Computed values

thallium magnesium chloride (Pnma, no. 62), ion: Mn2+; a hybrid's calculation of manganese's light (HSE06 ΔSCF on r2SCAN+U's structure, scaled to measurement); Mn²⁺ emission energy: 1.82 eV